First-principles data

## Ca2AlSi (space group Amm2)
optB88-vdW results
heat of formation: -0.51 eV/atom

## rocksalt magnesium selenide (space group Fm-3m), [110]–[001] shear strain: +5.4%
PBEsol+D3 results
lowest optical phonon frequency at Γ (imaginary shown as negative): 195.4 1/cm

## Mn2Co3Tl (space group Cmmm), with the lattice vectors of Mn2Co3Al
r2SCAN meta-GGA results
⟨dNN⟩: 2.382 Å
average of the 14 shortest interatomic distances from the Tl site: 2.649 Å

## Ta2Nb3CN4 (space group P3m1)
r²SCAN+D3(BJ) results
heat of formation: -1.19 eV/atom

## ScSbMn2O6 (space group R3)
PET-OMat-S (machine-learned potential) results
remark: not the ground state; without LO-TO splitting
ω_max(Γ): 677 1/cm

## Ru5CoAl6 (space group P4/mmm)
r2SCAN meta-GGA results
mean atomic volume: 13.0 Å^3/atom

## HgZnSn2Sb4 (space group I-4), +3% shear strain between [110] and [001]
PET-OMat-S (machine-learned potential) results
lowest optical phonon frequency at Γ (imaginary shown as negative): 30.80 1/cm

## K2PtSe2 (space group Cmc21), on the lattice of K2PtS2
r2SCAN meta-GGA results
remark: without LO-TO splitting
ω_max(Γ): 241 1/cm

## LuCuGe (space group P63mc)
PET-OMAD-S (machine-learned potential) results
mean atomic volume: 17.3 Å^3/atom

## Ba2CdB2O6 (space group C2/m), +3% strain applied along the [010] axis
r2SCAN meta-GGA results
mean atomic volume: 13.8 Å^3/atom

## CdMgS2 (space group Pmn21), +1.2% uniaxial strain along [001]
r²SCAN+D3(BJ)-ATM results
remark: without LO-TO splitting
ω_max(Γ): 358 1/cm

## BaCaMg (space group I4mm), +1% isotropic strain within the (110) plane
r2SCAN meta-GGA results
mean atomic volume: 42.9 Å^3/atom

## Al2SSe2 (space group C2/m)
PET-OMAD-S+D3(BJ) (machine-learned potential) results
bulk modulus B0: 36 GPa

## hexagonal iron germanide, -1.2% strain applied along the [1-100] axis
HSE06 hybrid DFT results
net magnetization: 1.34 μB/atom
measured: unstrained FeGe (cubic B20, P213): saturation moment per atom = 0.5 μB

## PdCu4 (space group I4/m), +2.25% uniaxial strain along [001]
vdW-DF-C09 results
calculated Eg: 0.00 eV

## Ra2MgCaSe4 (space group P2/m)
r2SCAN meta-GGA results
static dielectric constant: 19.6

## Ba3In2Zn (space group P4/mmm)
HSE06 hybrid DFT results
bulk modulus B0: 21 GPa

## Cu5Ag (space group P2/m)
N12 results
density of states within about 0.4 eV of the Fermi energy: 0.291 states/eV per atom

## SrCaAu2Zn (space group Imm2), +2% strain applied along the [001] axis
HSE06 hybrid DFT results
remark: without LO-TO splitting
ω_max(Γ): 151 1/cm

## Zr2NiGe (space group P21/m)
AM05 results
calculated Eg: 0.00 eV

## tetradymite Bi2Te2S, [11-20]–[0001] shear strain: +2.4%
rev-vdW-DF2 results
remark: without LO-TO splitting
ω_max(Γ): 191 1/cm

## Zn2Si2Sb3As (space group C2)
HSE06 hybrid DFT results
calculated Eg: 1.13 eV

## Cs2RbTlCl4 (space group I4/mmm), +2% uniaxial deformation along [001], cell otherwise fixed
PBEsol+D3(BJ) results
strain energy Es: 1.952 meV atom⁻¹
uniaxial normal stress (compression negative): 0.847 GPa

## In2Si (space group I4/mcm), with the lattice vectors of In2Al
r²SCAN+D3(BJ)-ATM results
density of states within about 0.2 eV of the Fermi energy: 0.386 states/eV per atom